r²SCAN gives SrSiN2 (I-42d) a calculated E_gap of 3.80 eV. Measurements on SrSiN2 (P21/c) find an optical gap of 4.2 eV (roughly, at an unstated temperature).
r²SCAN predicts that TiTaCo2Si2 (Amm2) (-1.2% biaxial strain in the (010) plane) has a maximum first-shell bond length around cobalt of 2.908 Å and a lattice strain perpendicular to the (010) planes of 1.893 %.
PBEsol gives NaLiTiTeO6 (R3) a calculated E_gap of 2.75 eV.
HSE06 gives δ-AuSn (P6_3/mmc) a density of states within about 0.2 eV of the Fermi energy of 0.294 states/eV per atom and a mean magnitude of the group velocity on the Fermi surface of 13.08 10⁵ m/s.
PET-OMAD-S (machine-learned potential) gives CaMg2Te3 (Cmcm) a volume of 33.6 Å3/atom.
LDA (VWN) gives HfPd2Cu (I4/mmm) a density of states within about 0.2 eV of the Fermi energy of 0.372 states/eV per atom and a mean magnitude of the group velocity on the Fermi surface of 5.425 10⁵ m/s.
PBEsol gives naquite (FeSi) a volume of 10.7 Å3/atom.
EAM (force field) predicts that D1a TiCu4 has a min. optical phonon freq. at Γ (imag. as negative) of 137.5 cm^-1.
r²SCAN predicts that K4PdPtS4 (Cm) has an average distance from Pt to its 4 nearest neighbors of 2.374 Å and an average distance from Pd to its 4 nearest neighbors of 2.383 Å.
r2SCAN+D3(BJ)-ATM predicts that K2GaCl5 (I4mm) has a volume of 28.7 Å3/atom.
HSE06 gives Cd2LaZn3 (P6/mmm) (on the lattice of Mg2LaZn3) a calculated E_gap of 0.00 eV.
r2SCAN+D3(BJ)-ATM predicts that ordered Hg0.4Zn0.6S0.4Te0.6 (Imm2) (+2% uniaxial strain along [100]) has a ΔE vs. the undeformed cell of 1.964 meV per atom and a σ_uniaxial (tensile > 0) of 1.158 GPa.
PBEsol predicts that LaCeIr2Ga6 (Amm2) has a volume of 19.0 Å3/atom.
WC gives AuIn (P6_3/mmc) (remark: without LO-TO splitting) a highest Γ-point phonon frequency of 163 cm^-1.
r²SCAN predicts that Zr3Ru6SnGe2 (Immm) has an enthalpy of formation of -0.65 eV atom⁻¹.
PET-OMAD-S (machine-learned potential) gives ordered PbS0.5Se0.5 (C2/m) (-1% biaxial strain in the (001) plane) a ΔE vs. the undeformed cell of 1.289 meV per atom and an average in-plane stress (tensile positive) of -0.766 GPa.
HSE06 gives V2O5 (Pmmn) (on the lattice of Ta2O5) a calculated E_gap of 2.26 eV. Experimentally, unstrained V2O5 (Pmmn) has a band gap of 2.23 eV.
PBEsol predicts that BaAgSiGe2 (I4mm) (remark: doubtful) has a Drude plasma energy ħω_p along the c axis of 2.314 eV and a ρ0λ along c of 67.01 10⁻¹⁶ Ω m².
PBEsol+D3(BJ) predicts that Li2LaInO4 (I-42m) has a CBM effective mass of 0.51 mₑ.
LDA predicts that MgPd2Ga (Fm-3m) (remark: without LO-TO splitting) has a highest Γ-point phonon frequency of 295 cm^-1.
HSE06 predicts that Pt2AuAg3 (P4/mmm) (at 3 GPa) has a min. optical phonon freq. at Γ (imag. as negative) of 48.88 cm^-1.
OFR2 predicts that NbCrMo (Imma) has a density of states within about 0.4 eV of the Fermi energy of 1.105 states/eV per atom and a mixing energy relative to NbCr2 and NbMo2 in the Fd-3m structure of 31.56 meV per atom.
BEEF-vdW gives CuIn3Sb2Te2 (P-4m2) an enthalpy of formation of -0.18 eV atom⁻¹.
r2SCAN+D3(BJ) predicts that BeCdZn4S2TeSe3 (P1) (remark: doubtful: it includes the strain energy of another functional's geometry) has a mixing energy relative to Be2Zn4S2TeSe3 and Cd2Zn4S2TeSe3 in the C2 structure of -8.600 meV per atom.